kesterite ZnCu₂GeSe₄ by SOGGA (remark: doubtful: the gap is so narrow that the bands may be crossed or inverted) → theoretical VBM–CBM gap 0.03 eV [experimental value: band gap = 1.38 eV (powder, diffuse reflectance)]
SrHOF (space group P6₃mc), applied [1-100]–[11-20] shear of +3% by revM06 → theoretical VBM–CBM gap 8.05 eV
Al₂BiO₅ (space group C2/c), fixed In₂BiO₅ cell by HSE06 → theoretical VBM–CBM gap 0.00 eV
Ti₂N₂O (space group Cmc2₁) by MS0 → theoretical VBM–CBM gap 2.47 eV
SnSTe (space group P2/m) by LDA (VWN) → theoretical VBM–CBM gap 0.00 eV
Mg₂GeS₄ (space group Fd-3m) by HSE06 → theoretical VBM–CBM gap 1.32 eV
InAlO₃ (space group R3c) by GW (G0W0 from HSE06) → theoretical VBM–CBM gap 4.81 eV
SrAgO₂ (space group Cmmm) by PBEsol → theoretical VBM–CBM gap 0.00 eV
Ta₅W₃ (space group R32) by HSE06 → theoretical VBM–CBM gap 0.00 eV
NbMoS₄, sheet by PBEsol → theoretical VBM–CBM gap 0.00 eV
Fe₇Pt (space group I4/mmm) by vdW-DF2 → theoretical VBM–CBM gap 0.00 eV
beta-TaNO (space group P21/c), +1.5% shear strain between [001] and [010] by r²SCAN0 → theoretical VBM–CBM gap 4.19 eV [experimental value: unstrained TaNO (P21/c): band gap = 2.25 eV (powder, optical)]